HfO$_{6}$Sr$_{2}$Zr in Cm by GGA-PBEsol → energy of formation -3.42 eV/atom
O$_{2}$Ti in P4$_{2}$/nmc, keeping the ZrO$_{2}$ lattice by PW91 → calculated smallest direct gap 2.059 eV; vs experimental value: unstrained O2Ti (anatase, I41/amd): smallest direct gap = 3.98 eV (experiment quoted from earlier work)